First-principles data

## YAB (YAl3(BO3)4) [R32]
hybrid DFT (HSE06) results
electronic permittivity: 3.01
refractive index: 1.74
birefringence: 0.073
reflectance below the gap: 0.072
electronic polarisability: 17.2 Å³ per formula unit
expt.: refractive index = 1.7553 (at 1064 nm, in the basal plane), size of the birefringence = 0.0684 (at 1064 nm)

## Ba6SnNb4O18 [R-3m], holes
r2SCAN+SOC results
remark: The holes are so heavy that they may hop rather than move in bands, which the calculation assumes
highest power factor over relaxation time (300 K): 16 ×10¹⁰ W/(m K² s)
highest power factor over relaxation time (600 K): 21 ×10¹⁰ W/(m K² s)
highest power factor over relaxation time (900 K): 22 ×10¹⁰ W/(m K² s)

## rhombohedral CdIn4As4Se [#160]
HSE06+SOC results
undoped conductivity over relaxation time (300 K): 0.0010 ×10¹⁸ per Ω m s
undoped conductivity over relaxation time (600 K): 0.079 ×10¹⁸ per Ω m s
undoped conductivity over relaxation time (900 K): 0.41 ×10¹⁸ per Ω m s

## orthorhombic Ga2SiO4F2 [#62]
DFT (r2SCAN) results
rms displacement at 298 K (O, a): 0.068 Å
rms displacement at 298 K (O, b): 0.065 Å
rms displacement at 298 K (O, c): 0.070 Å
rms displacement at 298 K (F, a): 0.094 Å
rms displacement at 298 K (F, b): 0.085 Å
rms displacement at 298 K (F, c): 0.088 Å

## InGaN2 [I-42d]
r2SCAN+SOC results
remark: The undoped crystal's own electrons and holes change the coefficient by 10 μV/K or more up to 10¹⁹ per cm³ at 900 K, and the second set's often at heavier doping and lower temperature too. Those values hang on the gap, and on giving electrons and holes the same relaxation time. r2SCAN usually makes a gap too narrow. HSE06 gives these bands a gap of 1.50 eV
undoped Seebeck coefficient with scattering by density of states (600 K): -596 μV/K
undoped Seebeck coefficient with scattering by density of states (900 K): -373 μV/K

## cubic Laves phase HfMo2
DFT (r2SCAN) results
highest phonon energy: 41 meV

## La2O(CN2)2 [C2/c], at 300 K
DFT (r2SCAN) results
lattice thermal conductivity: 3.5 W/(m K)
isotopically pure lattice thermal conductivity: 3.5 W/(m K)
lattice thermal conductivity in 100 nm grains: 2.5 W/(m K)
lattice thermal diffusivity: 1.7 mm²/s
isochoric heat capacity: 2.10 MJ/(m³ K)
heat capacity weighted anharmonic linewidth percent of frequency: 2.5

## trigonal AgCoIrF6 [#163], at a temperature of 300 K
r2SCAN+U results
lattice thermal conductivity: 1.7 W/(m K)
isotopically pure lattice thermal conductivity: 1.7 W/(m K)
lattice thermal conductivity in 100 nm grains: 1.5 W/(m K)
lattice thermal diffusivity: 0.68 mm²/s
isochoric heat capacity: 2.46 MJ/(m³ K)
heat capacity weighted anharmonic linewidth percent of frequency: 3.5